With r2SCAN+rVV10, we obtain for a two-dimensional structure of Bi5SbTe9 (ε_biax = -0.5% in plane) a hole eff. mass (directional harmonic avg.) of 1.024 m_0.
With PBE+U, we obtain for Cd2CrPO6 in Cmcm a maximum local spin moment of 2.920 μ_B.
Calculations on Cd4SeS3 in P-43m with DFT (PBEsol) yield a B0 of 59 GPa.
With HSE06@PBE, we obtain for a sheet of MoSeTe (-1.5% uniaxial strain along a shortest lattice vector) (remark: doubtful) an electron affinity χ of 3.06 eV.
With DFT (PBE), we obtain for MAX-phase niobium gallium carbide a cell length a of 3.144 Å, a lattice constant c of 13.59 Å, a theoretical density of 7.639 g/cc and an average nearest-neighbor distance ⟨dNN⟩ of 2.347 Å. In experiments on it, a = 3.13, c = 13.56 Å (powder) and the density is 7.73 g/cm³ (theoretical density from lattice parameters).
Calculations on Ta2NbN3 in Pmm2 (+2% strain applied along the [010] axis) with DFT (PBEsol) yield a volume of 11.3 A^3/atom.
With DFT (PBEsol), we obtain for perovskite MgGeO3 in Pnma (-3% uniaxial strain along [001]) a longest Ge bond length in the first coordination shell of 1.944 Å and a mean transverse normal strain of 0.757 %.
With DFT (PBEsol), we obtain for NbVC2 in R3m a theoretical density of 5.609 g/cc, an average nearest-neighbor distance ⟨dNN⟩ of 1.971 Å, a cell length a of 3.277 Å, a lattice constant c of 16.03 Å and an avg. NN distance at the V site (4 neighbors) of 1.949 Å.
Calculations on Ti8C5 in R-3m with AM05 yield an electronic density of states near the Fermi level (within about 0.4 eV) of 0.499 states/eV per atom.
With DFT-LDA, we obtain for fluorite-type CoSi2 in Fm-3m (+1% uniaxial strain along [111], other dimensions held) an electronic density of states near the Fermi level (within about 0.2 eV) of 0.336 states/eV per atom, an average vF of 7.620 10⁵ m/s, an energy relative to the unstrained structure of 1.325 meV atom⁻¹ and a uniaxial tensile stress (negative in compression) of 3.268 GPa.
With DFT (PBE), we obtain for NiPd in R-3m a theoretical density of 10.28 g/cc, an average nearest-neighbor distance ⟨dNN⟩ of 2.537 Å, a cell length a of 2.689 Å, a lattice constant c of 25.56 Å and an avg. NN distance at the Pd site (12 neighbors) of 2.714 Å.
With SCAN, we obtain for KNaSe in F-43m a volume of 31.9 A^3/atom. In experiments on KNaSe (Pnma), the volume is 28.00 Å³/atom (diffraction).
With DFT-LDA, we obtain for CoNiCu2 in P3m1 (-0.8% biaxial strain in the (0001) plane) a magnetic moment per atom of 0.42 μ_B/atom.
With DFT-LDA, we obtain for HfW in Cmmm a volume of 17.3 A^3/atom.
With DFT (PBEsol), we obtain for rock salt sodium fluoride (biaxially strained by +1.5% in the (111) plane) an energy relative to the unstrained structure of 1.575 meV atom⁻¹ and a direction-averaged in-plane stress σip (positive for tension) of 1.329 GPa.
Calculations on AlSb in F-43m (+1.5% biaxial strain in the (110) plane) with HSE06@PBE yield a calculated Eg^dir of 1.658 eV. When unstrained AlSb (F-43m) is measured, the smallest direct gap is 2.22 eV (300 K, optical).
With DFT (PBE), we obtain for dimagnesium plumbide in Fm-3m a volume of 27.5 A^3/atom. As measured, Mg2Pb (Fm-3m) has a volume of 26.62 Å³/atom (diffraction).
Calculations on Y2ScInN4 in P2/m with GW (G₀W₀@PBE) yield a calculated band gap of 1.47 eV.
With DFT (PBE), we obtain for hexagonal close-packed palladium an elastic tensor component C33 of 249.3 GPa, an elastic tensor component C44 of 27.43 GPa, a Poisson's ratio (Hill) of 0.402, a longitudinal wave speed cL in a polycrystal of 4.307 km s⁻¹, a transverse wave speed cT in a polycrystalline solid of 1.741 km s⁻¹ and a θD from elastic constants of 236.1 K. Measurements on Pd (Fm-3m) find a Poisson's ratio of 0.39 (296 K, annealed), a longitudinal speed of sound of 4.57 km/s (ultrasonic), a transverse speed of sound of 1932 m/s (polycrystal, 293 K) and a Debye temperature of 271 K (calorimetric, limit T to 0 K).
Calculations on Hf2ZrTiS8 in P-42m (pressure: 5 GPa) with DFT-LDA yield a calculated band gap of 0.45 eV.
Calculations on ZnSn3O4 in Pmm2 with DFT (PBEsol) (remark: doubtful: it includes the strain energy of another functional's geometry) yield a ΔEf of -1.28 eV atom⁻¹.
With PBE+D3(BJ), we obtain for In4O3 in P21/m an electronic density of states near the Fermi level (within about 0.4 eV) of 0.083 states/eV per atom.
Calculations on Rb5CuSe3 in P-62m (biaxially strained by +2% in the (11-20) plane) with DFT (PBE) yield an out-of-plane strain ε⊥ for the (11-20) orientation of -1.633 %.
With PBE+D3(BJ), we obtain for NbSnS4 in P-3m1 a theoretical density of 4.613 g/cc, an average nearest-neighbor distance ⟨dNN⟩ of 2.522 Å, a cell length a of 3.507 Å, a lattice constant c of 11.48 Å and an avg. NN distance at the Nb site (6 neighbors) of 2.503 Å.
Calculations on Sr3HfZrO7 in I4mm (with the lattice vectors of Sr3HfTiO7) with DFT (PBEsol) yield an average electron effective mass of 0.49 m_0.
Calculations on Sc2Ti2O7 in C2/m (biaxially strained by +0.75% in the (010) plane) with r2SCAN meta-GGA (remark: doubtful) yield a hole eff. mass (directional harmonic avg.) of 1.577 m_0.
With DFT (PBE), we obtain for Hg2SeTe in P-4m2 (-1.5% strain applied along the [001] axis) a volume of 33.6 A^3/atom.
Calculations on TiNbMo2 in C2/m (+4.5% [001]/[010] shear strain) with r2SCAN meta-GGA yield an electronic density of states near the Fermi level (within about 0.2 eV) of 1.036 states/eV per atom, an average vF of 4.720 10⁵ m/s, an energy relative to the unstrained structure of 7.016 meV atom⁻¹ and a shear stress σs of 3.090 GPa.
With PET-OMat-S (machine-learned potential), we obtain for cubic perovskite lead(II) titanate a volume of 12.5 A^3/atom. As measured, PbTiO3 (P4mm) has a volume of 12.66 Å³/atom (90 K, diffraction).
With rev-vdW-DF2, we obtain for WMoTe4 in P-6m2 (+1% biaxial strain in the (0001) plane) a frequency of the lowest Γ-point optical mode (negative values denote imaginary frequencies) of 24.42 1/cm.
Calculations on WZ indium monophosphide with DFT (PBE) (remark: without LO-TO splitting) yield a top zone-centre optical mode of 314 1/cm. Experimentally, InP (zinc blende (B3), F-43m) has a highest zone-centre phonon of 306.9 cm⁻¹ (confocal micro-Raman).
Calculations on rutile titanium(IV) oxide in P42/mnm (biaxially strained by +1.5% in the (001) plane) with DFT (PBEsol) (remark: doubtful) yield a hole eff. mass (directional harmonic avg.) of 6.933 m_0. Measurements on unstrained TiO2 (anatase, I41/amd) find a hole mass of 0.8 m_e (298 K).